LDA predicts that Ca2Y2CAs2 (P-6m2, #187) (remark: doubtful: it includes the strain energy of another functional's geometry) has a ΔEf of -0.64 eV/atom.
r2SCAN predicts that Sn_Al (next to 6 Al and 6 Cu) in η2-AlCu (20% Sn) has a DOS within ~0.4 eV of EF of 0.226 states/eV per atom.
BLYP gives the (111) face of molybdenum (9.9 Å film) a DOS within ~0.2 eV of EF of 0.757 states/eV per atom.
PW91 predicts that the (110) surface of AlSb (F-43m) (11.0 Å film) has an ionization potential (IP) of 4.73 eV. Measurements on it find an ionisation energy of 5.22 eV ((110) face).
r²SCAN+rVV10 gives the (0001) face of α-quartz beryllium fluoride (P3_121, #152) (8.7 Å film) a CBM depth below vacuum of 2.23 eV.
HSE06 gives a sheet of Hf2Zr2Se5S3 a CBM depth below vacuum of 4.93 eV.
LDA predicts that PtNi3 (C2/m) has a DOS within ~0.2 eV of EF of 1.702 states/eV per atom, a spin polarization P close to the Fermi level of -70.41 % and a largest atomic spin magnetic moment of 0.682 Bohr magnetons.
PBEsol predicts that the (010) face of Au3Ag intermetallic (C2/m, #12) (5.7 Å film) has a work function φ of 4.85 eV.